Compound  Space group  Case  Functional  Result  experimental value
calcium monophosphide (CaP)  Fm-3m  -  DFT-PBEsol  density ρ 2.46 g/cm3; DOS(EF) 1.40 per eV per atom  -
2H-LiNbS2  -  temperature: 300, bands: hse06, carriers: holes, doping: 19  strained cells' stresses (r2SCAN)  longitudinal (P-wave) modulus fed into AMSET 169 GPa  -
gallium phosphate (GaPO4)  I-4  -  DFT-HSE06  heat of formation -2.3 eV per atom  GaPO4 (trigonal, P3121): formation enthalpy -1413 kJ/mol
NiPdSb  P4/nmm  -  DFT-PBE  heat of formation -0.3 eV per atom  -
T′-phase samarium cuprate  -  -  a learned potential, quasi-harmonic to first order, on a structure that the potential relaxed and DFT didn't  direction-averaged linear CTE at 300 K (MLIP) 11.2 ppm/°C; linear thermal expansivity α averaged over 300–1000 K with a machine-learned force field 12.4 ppm/°C; Grüneisen parameter γ at 300 K (MLIP) 1.93; (∂P/∂T)_V at 300 K from a machine-learned interatomic potential 5.16 MPa/K; linear thermal expansion coefficient along the a axis at 300 K from a machine-learning potential 9.1 ppm/°C; αb (300 K, MLIP) 9.1 ppm/°C  linear thermal expansion coefficient 12.6 10⁻⁶/K (polycrystal, 298 to 1173 K, dilatometry in air), linear thermal expansion coefficient 11.5 10⁻⁶/K (in the basal plane, 298 to 1123 K, high-temperature powder XRD)
ScZrTc  P4/nmm  -  r2SCAN+rVV10  maximum atomic magnetic moment μ_max 0.19 μB; μ0M 0.00 T; unsigned degree of spin polarisation at EF 0.0 %; energy of the lowest non-ferromagnetic order relative to the ferromagnetic state -16 meV per magnetic atom  -
KBaVO4  Pnma  -  DFT-r2SCAN  volume per atom 17 Å3/atom  volume 16.99 Å³/atom (diffraction)
NaMgBi  P-62m  -  DFT-r2SCAN  volume per atom 28 Å3/atom  -
KBa2SnS4Cl  I4/mcm  -  r2SCAN+rVV10  density ρ 3.81 g/cm3; energy above the convex hull of competing phases 13 meV atom⁻¹; crystal binding energy relative to isolated atoms 4.32 eV per atom  KBa2SnS4Cl (phase not stated): density 3.924 g/cm³ (calculated from X-ray cell)
AcGaSi  P-6m2  -  r2SCAN+rVV10  heat of formation -0.7 eV per atom  -
Pd2Te4Se3  R3  -  r2SCAN+rVV10  average 700–1350 nm optical absorption per particle volume for a small spherical nanoparticle in water 2.2 μm² per μm³; average 400–700 nm optical absorption per particle volume for a small spherical nanoparticle in water 11.8 μm² per μm³  -
CaCo2B2  I4/mmm  -  DFT-r2SCAN  hyperbolic window width ΔE 0.00 eV; C* value in CIELAB colour space 15; lightness in CIE L*a*b* colour space 69; CIELAB red–green component 1; color coordinate b* 15; minimum plasma energy over polarizations 1.70 eV  -
ordered K0.5Na0.5Br  R-3m  -  r2SCAN+rVV10  net spin moment 0.0 μB/atom  -
Sc3CdN  Pm-3m  -  DFT-PBE  volume per atom 18 Å3/atom  -
palladium sulfate (PdSO4)  C2/c  -  DFT-r2SCAN  volume per atom 14 Å3/atom  -
RbSiF5  R32  -  DFT-r2SCAN  volume per atom 17 Å3/atom  -